Q: What does MACE-MPA-0 (machine-learned potential) give for ScNiSb (F-43m) (on the lattice of ScPtSb) (remark: without LO-TO splitting)?
A: The highest zone-center phonon is 174 cm-1.

Task: estimate the PET-OMat-S (machine-learned potential) result for LiAgSbNi3O8 (R3m) (remark: without LO-TO splitting).
Answer: highest zone-center phonon 624 cm-1

Experimentally, InN (F-43m) has a highest zone-centre phonon of 457 cm⁻¹ (film, Raman scattering).
Q: What does PW91 give for wurtzite indium nitride (+0.5% equibiaxial strain in (11-20)) (remark: without LO-TO splitting)?
A: The highest zone-center phonon is 522 cm-1.

Q: What does EAM (force field) give for Fe3Ni5Pt8 (Amm2) (remark: without LO-TO splitting)?
A: The highest zone-center phonon is 242 cm-1.